Simulation summary

Q: What does DFT-LDA give for NaBrF (I4/mmm) (at a pressure of 1.5 GPa)?
A: The volume is 17.1 Å³ per atom.

Task: estimate the r2SCAN meta-GGA result for BaSr2Hf3O9 (P4/mmm).
Answer: volume 14.0 Å³ per atom

Q: What does PET-MAD-S 1.6 (machine-learned potential) give for ordered In0.75Ga0.25Te (I422)?
A: The volume is 32.2 Å³ per atom.

In the lab, BaTiO3 (Pm-3m) shows a volume of 12.86 Å³/atom (diffraction).
Task: estimate the PET-OMat-S (machine-learned potential) result for cubic perovskite BaTiO3.
Answer: volume 13.1 Å³ per atom

Q: What does WC give for CoAg (P4/mmm)?
A: The volume is 13.9 Å³ per atom.

Task: estimate the PET-OMat-S (machine-learned potential) result for BAlN2 (R3m).
Answer: volume 8.3 Å³ per atom

Q: What does DFT (PBEsol) give for Fe3PtNi4 (P4/mmm) (+1% uniaxial strain along [001])?
A: The volume is 11.4 Å³ per atom.

In experiments on CrCl3 (P3212), the volume is 22.60 Å³/atom (diffraction).
Task: estimate the r2SCAN+rVV10 result for rhombohedral CrCl3 (R-3).
Answer: volume 22.1 Å³ per atom

In the lab, GeTe (Fm-3m) shows a volume of 26.81 Å³/atom (diffraction).
Q: What does optB88-vdW give for cubic GeTe (Fm-3m)?
A: The volume is 27.4 Å³ per atom.

Task: estimate the DFT (PBE) result for YSc2In2N5 (R3m) (under biaxial strain of -1.5% in the (0001) plane).
Answer: volume 12.5 Å³ per atom

Q: What does r2SCAN meta-GGA give for ZrMoCN (P3m1) (uniaxial strain ∥ [0001]: -1.5%)?
A: The volume is 11.7 Å³ per atom.

Task: estimate the PBE+U result for SrTa4V2O16 (Amm2).
Answer: volume 12.6 Å³ per atom

Task: estimate the DFT (PBEsol) result for ordered W0.5Mo0.5N (P3m1) (at a pressure of 6 GPa).
Answer: volume 9.8 Å³ per atom

Task: estimate the PET-MAD-S 1.6 (machine-learned potential) result for ScAlN2 (C2/m).
Answer: volume 9.9 Å³ per atom

Q: What does DFT (PBEsol) give for CuAu-ordered InGaSb2 (P-4m2)?
A: The volume is 31.5 Å³ per atom.

Experiment gives SrTiO3 (Pm-3m) at ambient pressure a volume of 11.91 Å³/atom (diffraction).
Task: estimate the rSCAN result for cubic SrTiO3 (Pm-3m) (at 4.5 GPa).
Answer: volume 11.7 Å³ per atom

Q: What does DFT (PBE) give for Hf3Sn3N8 (R-3m) (under biaxial strain of -2% in the (11-20) plane)?
A: The volume is 13.2 Å³ per atom.

Q: What does PET-OMat-S (machine-learned potential) give for SiGe15 (P3m1)?
A: The volume is 23.7 Å³ per atom.

In the lab, Cu2ZnSnS4 (I-4) shows a volume of 20.02 Å³/atom (293 K, diffraction).
Task: estimate the DFT (PBE) result for stannite Cu2ZnSnS4.
Answer: volume 20.5 Å³ per atom

Task: estimate the MACE-MPA-0 (machine-learned potential) result for ordered Sc0.25Ga0.25Al0.5N (Cm) (under biaxial strain of +2.4% in the (010) plane).
Answer: volume 12.2 Å³ per atom

Task: estimate the MACE-MPA-0 (machine-learned potential) result for TiTaRu2 (Fm-3m).
Answer: volume 15.2 Å³ per atom

Task: estimate the r2SCAN meta-GGA result for SrGa2Sn (P4/mmm) (at 0.5 GPa).
Answer: volume 24.3 Å³ per atom

Q: What does DFT (PBEsol) give for Ga3YN4 (P-43m)?
A: The volume is 12.9 Å³ per atom.

Q: What does DFT (PBEsol) give for CuMnSb (I-4m2) (under biaxial strain of +0.75% in the (110) plane)?
A: The volume is 17.9 Å³ per atom.

Q: What does DFT (PBEsol) give for Ti3VO8 (P63mc)?
A: The volume is 10.9 Å³ per atom.

In experiments on HgTe (F-43m), the volume is 33.50 Å³/atom (diffraction).
Task: estimate the DFT (PBEsol) result for zinc-blende HgTe.
Answer: volume 34.6 Å³ per atom

Task: estimate the PET-MAD-S 1.6 (machine-learned potential) result for Cd3B2Sn3C2 (P-6m2).
Answer: volume 17.7 Å³ per atom

Task: estimate the DFT-LDA result for WTeO3Se3 (Cmm2) (at 1 GPa).
Answer: volume 24.5 Å³ per atom

Q: What does r2SCAN+rVV10 give for PbZnTe2 (P3m1)?
A: The volume is 35.8 Å³ per atom.

Task: estimate the r2SCAN meta-GGA result for HfTiV2Se8 (Cmm2).
Answer: volume 22.8 Å³ per atom

Task: estimate the rigid-ion Morse (force field) result for SrZnSi2O6 (C2/c).
Answer: volume 11.7 Å³ per atom

Experimentally, unstrained Ru (P63/mmc) has a volume of 13.55 Å³/atom (diffraction).
Q: What does r2SCAN meta-GGA give for hcp Ru (P63/mmc) (under biaxial strain of +2.25% in the (0001) plane)?
A: The volume is 14.0 Å³ per atom.